Crystal & Space group & Case & Method & Result & experimental value \\
\hline
Ag3Mg2TaO6 & P6322 & - & r²SCAN & magnetic moment per atom 0.00 μB/atom & - \\
H2N–Si–NH–Si–NH2 dimers at −2% strain & - & - & GGA-PBE & strain plus steric repulsion energy 0.39 eV per dimer; ionization potential 3.34 eV & - \\
B2 LuPd & - & - & r²SCAN & E_f -0.94 eV/atom & - \\
SiO2: α-quartz with 2 F and 2 H added, and 1 O removed, in charge state +2, structure 11c515 & - & - & r²SCAN & energy relative to the starting structure -1.29 eV & - \\
BaPt2Ag2 & I4/mmm & - & GGA-PBE & volume per atom 23.0 Å3/atom & - \\
Cs2ZrI6 & Fm-3m & - & r2SCAN+rVV10 & density 4.76 g/cm³; decomposition energy (negative if stable) -83 meV per atom; E_coh 3.28 eV/atom & - \\
MnGa4(110) slab & Im-3m & without spin polarization & r²SCAN & surface energy γ 1.22 J m-2 & - \\
SrZrN2 & R-3m & - & r2SCAN+rVV10 & volume per atom 14.5 Å3/atom & - \\
Hf8Ge13Te3 & P-1 & - & r²SCAN & density 9.92 g/cm³; decomposition energy (negative if stable) 26 meV per atom; E_coh 5.07 eV/atom; total density of states (TDOS) at EF 0.18 per eV per atom & - \\
LaRhGe & Pmmn & - & r2SCAN+rVV10 & E_f -0.94 eV/atom & - \\
Sr3PO4N & Cc & - & a calculation of Eu²⁺'s light (r2SCAN+U ΔSCF and a learned potential's force constants) & emission linewidth of Eu²⁺ at room temperature 252 meV & - \\
Si: silicon with 1 Cu, 1 Si and 2 H added, in charge state +1, structure 79ee6f & - & - & PBEsol & energy relative to the starting structure -0.59 eV & - \\
Cs3MgICl4 & I4/mcm & - & r2SCAN+rVV10 & magnetic moment per atom 0.00 μB/atom & - \\
Th3O4NF & P3m1 & (11-20) surface & r²SCAN & E_vac − E_VBM (slab's XC functional) 3.93 eV; E_vac − E_CBM with the slab's XC functional 0.40 eV & - \\
InP containing 10^16.72 Zn atoms/cm³, grown at 850 °C and anion richness 0.48 (0 = anion-poor, 1 = anion-rich) & - & - & r2SCAN & log10 of the hole concentration in cm⁻³ 16.71; acceptor ionization energy 0.0331 eV; log10 of the solid solubility limit in atoms/cm³ 19.77; dopant chemical potential relative to saturation -1.03 eV & - \\
HfF4 & C2/m & - & r2SCAN+rVV10 & volume per atom 12.4 Å3/atom & HfF4 (C2/c): volume = 11.89 Å³/atom (diffraction) \\